First-principles data

wurtzite CuH(11-20), 8.5 Å film / DFT-PBEsol / calculated Eg^dir 0.918 eV
Ga2Si2O7(010) [#14], 4.7 Å film / DFT (LDA) / calculated Eg^dir 2.224 eV
Bi2Ba4O [#107] / DFT-PBEsol / calculated Eg^dir 0.486 eV
PdK2S2(100) [#71], 7.2 Å film / HISS / calculated Eg^dir 1.815 eV
ZrTl2F6(10-10) [#164], 21.0 Å film / DFT-HSE06 / calculated Eg^dir 6.440 eV
YLaO3(10-11) [#191], 4.0 Å film / DFT-r2SCAN / calculated Eg^dir 3.093 eV
δ-GaSe [#186] / r2SCAN+rVV10 / calculated Eg^dir 1.400 eV [measured: GaSe (P63mc): band gap 3.5 eV (film, 1 layer, 77 K, scanning tunnelling spectroscopy)]
RhKSe2(10-10) [#164], 9.9 Å film / evGW0@r2SCAN / calculated Eg^dir 1.522 eV
SrCuInSe3 [P21/m], (001) surface, 17.0 Å film / GLLB-SC / calculated Eg^dir 1.206 eV
Zn2CdMgSe4(010) [#8], 6.2 Å film / DFT-HSE06 / calculated Eg^dir 2.881 eV
ZnHg2Cd2Te5(100) [#119], 4.5 Å film / DFT-r2SCAN / calculated Eg^dir 1.771 eV
Ac2MgO4(100) [#139], 3.9 Å film / HISS / calculated Eg^dir 4.259 eV
SnTiZrS6 [#146] / HSE06+D3(BJ) / calculated Eg^dir 1.555 eV / reciprocal of the direction-averaged inverse hole effective mass 0.697 m_0
Cs2PbCl2Br2 [I4/mmm] / DFT-r2SCAN / calculated Eg^dir 2.939 eV
AlZnAsSe(11-20) [#160], 4.0 Å film / DFT-r2SCAN / calculated Eg^dir 2.970 eV
PtLa2MgO6 [#14] / DFT-r2SCAN / calculated Eg^dir 2.607 eV
Cd2HgTe3, (010) film, about 14 Å thick ({110} on the underlying cubic axes) / DFT (LDA) / calculated Eg^dir 0.720 eV
Cu2CaGeSe4(100) [#121], 15.2 Å film / DFT-HSE06 / calculated Eg^dir 1.884 eV
KRbBrI(110) [#123], 6.9 Å film / HSE06+D3(BJ) / calculated Eg^dir 5.088 eV
SrSiAs2(110) [#122], 12.6 Å film / N12-SX / calculated Eg^dir 1.975 eV
Ga3P2As(100) [#12], 11.8 Å film / OFR2 / calculated Eg^dir 1.013 eV
GeAs2 [#55] / HSEsol / calculated Eg^dir 1.209 eV [measured: band gap 1.06 eV]
Sb2S3 [#14], 2D form, 1 layer / r2SCAN+D3(BJ) / calculated Eg^dir 2.295 eV [measured: bulk Sb2S3 (Pnma): smallest direct gap 1.72 eV (single crystal, direct, optical absorption)]
Zn2Cd2MgS5(010) [#44], 7.9 Å film / DFT-r2SCAN / calculated Eg^dir 2.514 eV